Compound; Space group; System; Method; Remark; Result; experiment
rhombohedral SrSbH; R3m; -; PBEsol+D3; -; formation energy -0.7 eV/atom; -
rhombohedral PtRh; R-3m; -; r2SCAN; -; volume 15 Å³/atom; -
tetragonal MgNa₂SbH; P4/mmm; -; PET-MAD-S 1.6 (machine-learned potential); -; volume 19 Å³/atom; -
tetragonal Cd₃BeS₄; I-42m; -; PBEsol; -; "lowest optical phonon at the zone centre (negative if imaginary) 61.17 cm⁻¹; mean lattice thermal conductivity at 300 K 7.167 W/(m K); lattice thermal conductivity across the c axis at 300 K 7.471 W/(m K); mean lattice thermal conductivity at 300 K with a single isotope of each element 7.424 W/(m K)"; -
tetragonal Co₂RuNb; P4/mmm; with the lattice vectors of VRuCo₂; PBEsol; -; "density of states within about 0.2 eV of the Fermi level 0.897 states/eV per atom; mean Fermi velocity 3.732 10⁵ m/s; largest spin moment on one atom 0.000 μB"; -
cubic AlPdRuMn; F-43m; with the lattice vectors of MnRuNiAl; mBEEF; -; net magnetic moment 1.0 μB/atom; -
tetragonal AlBN₂; P-4m2; +0.75% (110) biaxial strain; r2SCAN; -; volume 8 Å³/atom; -
La2AlTe; Cmcm; -; PBEsol; -; elastic Debye temperature 226.4 K; -
rhombohedral Sn₂Pb₃SeTe₄; R3m; -; r2SCAN; doubtful; mean electron effective mass 0.14 m_e; -
rhombohedral Ir₄As₄Se₃S; R3; -; PBEsol; -; bulk modulus 177 GPa; -
hexagonal NiAgLa₂Sb₂; P-6m2; -; HISS+SOC; -; density of states within about 0.2 eV of the Fermi level 0.704 states/eV per atom; -
BaSrPdAg; Amm2; -; r2SCAN; -; "electron-phonon coupling constant λ 0.184; electrons' mean free path at 300 K 12.99 nm"; -
alpha-tungsten diphosphide; -; -1.5% (100) biaxial strain; PET-OMat-S (machine-learned potential); -; volume 15 Å³/atom; unstrained WP2 (C2/m): volume = 14.60 Å³/atom (diffraction)
tetragonal ZnSr₂; I4/mcm; -; PET-MAD-S 1.6 (machine-learned potential); without LO-TO splitting; highest zone-center phonon frequency 112 cm-1; -
tetragonal Cd₂Mg₂CsP₃; P4mm; -; r2SCAN; -; theoretical smallest direct gap 1.589 eV; -
tetragonal BeK₂O₂; I4/mmm; -; PBEsol; -; bulk modulus 36 GPa; -
tetragonal AgPtHf; I4mm; -; RPA@PBEsol; doubtful: it includes the strain energy of another functional's geometry; formation energy -0.7 eV/atom; -
trigonal Ga₂B₄As₃Sb₃; P3m1; +2% (0001) biaxial strain, out-of-plane dimension fixed; PET-OMat-S (machine-learned potential); -; "energy relative to the unstrained cell 9.539 meV/atom; mean in-plane stress, positive in tension 3.776 GPa"; -
GaAl2N3; P63mc; +0.5% biaxial strain in the (0001) plane; PBEsol; -; volume 11 Å³/atom; -
Al5P3AsSb; R3m; -; r2SCAN; doubtful; "mean lattice thermal conductivity at 300 K 32.55 W/(m K); lattice thermal conductivity along the c axis at 300 K 13.13 W/(m K); mean lattice thermal conductivity at 300 K with a single isotope of each element 32.77 W/(m K)"; -
monoclinic ZrMg₂S₃O; Cm; -; PBEsol; -; volume 21 Å³/atom; -
Na2BiIO6; Fm-3m; -; MACE-MPA-0 (machine-learned potential); -; formation energy -1.2 eV/atom; -
V2GaC; P63/mmc; +3% biaxial strain in the (0001) plane, other dimensions held; SevenNet-0 (machine-learned potential); -; "energy relative to the unstrained cell 21.66 meV/atom; mean in-plane stress, positive in tension 8.832 GPa"; -
rhombohedral Ga₄InPAs₄; R3m; at 1 GPa; HSE06; -; change in volume -1.361 %; -
tetragonal Zn₂CdMgSe₄; I-42m; -; PBEsol+D3(BJ); doubtful: it includes the strain energy of another functional's geometry; formation energy -0.7 eV/atom; -
ZnBe4Se2Te3; I-4m2; -; PBEsol; -; theoretical smallest direct gap 1.481 eV; -
tetragonal V₂ZrTiSi₂; I4mm; -; r2SCAN; without LO-TO splitting; highest zone-center phonon frequency 398 cm-1; -
HfSH2; R-3m; -; HSE06+D3(BJ); -; volume 11 Å³/atom; -
monoclinic Ga₂Tl₂S₂TeSe; Pm; -; PBEsol; -; formation energy -0.3 eV/atom; -
tetragonal Ga₅N₂As₃; I-4m2; -; PBEsol0; -; theoretical smallest direct gap 1.395 eV; -
RuCu8; I4/mmm; at 12 GPa; r2SCAN; without LO-TO splitting; highest zone-center phonon frequency 269 cm-1; -
KNa2TlBr3Cl; Pm; -; SCAN; doubtful: it includes the strain energy of another functional's geometry; formation energy -1.7 eV/atom; -